CsSbP<sub>2</sub>O<sub>8</sub> (space group P-3), neutral O vacancy (4-fold site), 36-atom cell, μ<sub>i</sub> = μ<sub>i</sub>(pure element)
functional: GGA-PBEsol
formation energy: 3.84 eV

tantalum monoboride (TaB), thin (110)-oriented layer, slab thickness of about 11 Å
functional: GGA-PBE
calculated E<sub>g</sub>: 0.00 eV

NiCoB<sub>2</sub> (space group P2<sub>1</sub>/m), (001)-oriented surface, 10.7 Å slab
functional: r²SCAN
surface energy σ: 2.42 J/m^2

HfMoN<sub>2</sub> (space group Pnnm), (100)-oriented surface, 7.5 Å slab
functional: GGA-PBEsol
⟨d<sub>NN</sub>⟩: 2.147 Å
film thickness measured between the outermost atomic centers: 6.193 Å
minimum distance between any two atoms: 2.085 Å

Ca<sub>3</sub>La<sub>3</sub>CdPb (space group R-3m)
functional: r²SCAN
incompressibility: 31 GPa

MgYTl (space group P-62m)
functional: GGA-PBE
average DOS within approximately ±0.4 eV of the Fermi level: 0.346 states/eV per atom

ordered ZnS<sub>0.8</sub>Se<sub>0.2</sub> (space group R3m)
functional: PET-OMat-S (machine-learned potential)
volume per atom: 20.9 Å3/atom

Na<sub>2</sub>CdSiO<sub>4</sub> (space group C222<sub>1</sub>), substitutional In impurity at the Si site, site fraction 1/4
functional: SCAN
calculated widest band gap in the vicinity of the Fermi level: 2.492 eV
calculated occupied-unoccupied gap: 0.026 eV

MoReS4 (space group Pmma), sheet, 1 layer
functional: vdW-DF2
formation energy per atom: -0.66 eV per atom

MoSi2-type Hf<sub>2</sub>Cu, (110)-oriented surface, 8.8 Å slab
functional: GGA-PBE
work function φ: 4.05 eV

Al2TeSe (space group R3m), sheet, 1 layer
functional: vdW-DF-cx
remark: doubtful
electron affinity (EA): 3.76 eV

2H-CuInO2 (space group P63/mmc), (11-20) surface, 6.7 Å film
functional: PBEsol+D3
ionization energy: 4.79 eV

cesium superoxide (CsO<sub>2</sub>) (space group I4/mmm), neutral O vacancy, 24-atom simulation cell, -2% equibiaxial strain parallel to (001)
functional: LDA
average DOS within approximately ±0.4 eV of the Fermi level: 1.664 states/eV per atom

In2AsSb (space group P3m1)
functional: GGA-PBE
unit cell dimension a: 4.522 Å
c-axis length: 7.441 Å

Sn2Ge3Si7 (space group P3m1)
functional: MACE-MPA-0 (machine-learned potential)
arithmetic mean of the Voigt and Reuss shear moduli: 33.08 GPa
aggregate Young's modulus Y (VRH): 85.80 GPa
elastic constant C<sub>11</sub>: 118.1 GPa
elastic constant C<sub>12</sub>: 49.87 GPa
elastic constant C<sub>13</sub>: 41.95 GPa
elastic constant C<sub>33</sub>: 129.9 GPa

NaZnSb (space group P4/nmm), (100) surface, 4.4 Å film
functional: r²SCAN
surface energy σ: 0.40 J/m^2

GaAlO3, Hg substituting for Ga in a sheet, 1 in 7
functional: GGA-PBEsol
total spin moment per cell: 1 Bohr magnetons
largest on-site spin moment: 0.132 Bohr magnetons

Si2N2O (space group Cmc21), neutral O vacancy, 40-atom cell, from the pure elements
functional: GGA-PBE
formation energy: 5.45 eV

θ-Al2Cu (space group I4/mcm), (100) surface, 9.1 Å film
functional: GGA-PBE
remark: doubtful: the k-mesh, or the interpolation on it, may be too coarse
minimum distance between any two atoms: 2.420 Å

CuPt-type In<sub>0.5</sub>Al<sub>0.5</sub>P, (11-20)-oriented surface, 4.0 Å slab
functional: GGA-PBEsol
calculated lowest direct band-gap energy E<sub>dir</sub>: 2.086 eV
observed: In0.5Al0.5P (alloy, F-43m): smallest direct gap 2.69 eV (film, 5 K)

Pb4SnSeTe4 (space group R3m), (11-20) surface, 9.1 Å film
functional: LDA
remark: doubtful: it includes the strain energy of another functional's geometry
surface energy σ: 0.38 J/m^2

Cr<sub>2</sub>CO (space group P-6m2)
functional: PET-MAD-S 1.6 (machine-learned potential)
remark: without LO-TO splitting
highest-frequency Γ mode without LO–TO splitting: 617 1/cm

IrPtSi<sub>2</sub> (space group P2<sub>1</sub>/m), (010)-oriented surface, 5.3 Å slab
functional: GGA-PBEsol
surface energy σ: 2.12 J/m^2

Ga4TeSe2S (space group P3m1), Bi substituting for Te, 1 in 4
functional: PBEsol+D3(BJ)
remark: doubtful: the moment doesn't fit the electron count, so bands are partly filled on this k-mesh
total spin moment per cell: 0.563 Bohr magnetons
largest on-site spin moment: 0.103 Bohr magnetons